PBEsol predicts that Sc5PdGe4 (P4/mmm) has an E_form of -0.73 eV per atom.
HSE06 gives VWB4 (Pmmm) (-1% axial strain in the [100] direction) a calculated band gap of 0.00 eV.
r2SCAN predicts that ordered AlAs0.4Sb0.6 (R-3m) has a density of electronic states g(E) within roughly 0.2 eV on either side of the Fermi level of 0.357 states/eV per atom.
mBEEF gives AgPbSeBr (P4/nmm) a density of electronic states g(E) within roughly 0.2 eV on either side of the Fermi level of 0.161 states/eV per atom.
MACE-MPA-0 (machine-learned potential) gives CuNi5Zn2 (I4/mmm) a G_VRH of 64.84 GPa, a VRH Young's modulus of 170.7 GPa, an elastic stiffness constant C11 of 261.7 GPa, an elastic stiffness constant C12 of 65.35 GPa, an elastic stiffness constant C13 of 137.9 GPa and an elastic stiffness constant C33 of 190.1 GPa.
As measured, Fe0.5Ni0.5 (alloy, Fm-3m) has a saturation moment per atom of 1.69 μB (experimental value quoted from Swartzendruber et al.). LDA predicts that L10 FeNi (P4/mmm) has a net spin moment of 1.56 μB/atom.
r2SCAN gives SrCaNI (P63mc) an average volume per atom of 24.9 Å³ per atom.
LDA predicts that NaLi2LaP2 (P-3m1) has a hole effective mass (harmonic mean over directions) of 0.461 m₀.